Simulation summary

| crystal | space group | case | functional | result | measured |
|---|---|---|---|---|---|
| Sr2GeSi2 | C2/m | - | r2SCAN | resistivity times mean free path along worst axis 75.5 ×10⁻¹⁶ Ω m² | - |
| UPd2Si2 | I4/mmm | - | r2SCAN | sizes of spin moments (with spin-orbit coupling, U) 2.19 μB | - |
| Ni$_{3}$Au$_{2}$In$_{2}$ | R-3m | - | r2SCAN | states at the Fermi level per eV per atom of its element (Ni 3d) 0.69; states at the Fermi level per eV per atom of its element (Au 5d) 0.12; states at the Fermi level per eV per atom of its element (In 5s) 0.095; states at the Fermi level per eV per atom of its element (In 5p) 0.36 | - |
| InGaZrBr$_{6}$ | P-31c | - | r2SCAN+rVV10 | field gradient Vzz (In) 0.95 ×10²¹ V/m²; field gradient's asymmetry (In) 0.00; quadrupole coupling size (In) 17.8 MHz; highest NQR line (In) 2.96 MHz; field gradient Vzz (Ga) 0.70 ×10²¹ V/m²; field gradient's asymmetry (Ga) 0.00 | - |
| LaIrC | P42/mmc | 193Ir Mössbauer spectrum | r2SCAN | isomer shift against Ir metal (Ir) 1.83 mm/s | - |
| NbTeBr3 | P2/c | - | r2SCAN+rVV10 | band centre from the valence band top (filled shells, Br 4p) -3.09 eV | - |
| Ca$_{2}$Fe$_{9}$O$_{13}$ | C2/m | - | r2SCAN+U | largest spin moment within a sphere 3.95 μB | - |
| rhombohedral Sb$_{2}$Te$_{3}$ | R-3m | - | r2SCAN | r2SCAN gap without the coupling 0.31 eV | band gap = 0.3 eV (tetradymite, 298 K) |
| GeAsTe$_{3}$ | P2$_{1}$/m | - | r2SCAN+rVV10 | elastic constant (C11) 42.6 GPa; elastic constant (C12) 22.2 GPa; elastic constant (C13) 19.1 GPa; elastic constant (C22) 81.4 GPa; elastic constant (C23) 20.8 GPa; elastic constant (C33) 65.6 GPa | - |
| PtCu$_{2}$Zn$_{3}$ | P-3m1 | - | r2SCAN | resistivity times mean free path along worst axis 9.52 ×10⁻¹⁶ Ω m² | - |
| Sc$_{5}$Ag$_{4}$Ga | P4/mmm | - | r2SCAN | electrons per atom (filled shells, Ga 4p) 2.6; band centre from the Fermi level (filled shells, Ga 4p) -2.41 eV | - |
| YFeAl$_{11}$ | C2/m | - | r2SCAN | resistivity times mean free path along worst axis 25.6 ×10⁻¹⁶ Ω m² | - |
| Y3SiTe2 | Immm | - | r2SCAN+rVV10 | states at Fermi level with spin-orbit coupling 0.33 per eV per atom | - |
| LiCuMnO$_{4}$ | Imma | - | r2SCAN+U | energy above hull 22 meV/atom; density 4.62 g/cm³ | - |
| Sr$_{3}$InTi$_{2}$O$_{9}$ | P-3m1 | - | r2SCAN | energy of formation -2.96 eV/atom | - |
| CsCl-type ErSb | - | - | r2SCAN+rVV10 | energy of formation -0.91 eV/atom | ErSb (Fm-3m): formation enthalpy = -226.7 kJ/mol, or -1.175 eV/atom (EMF) |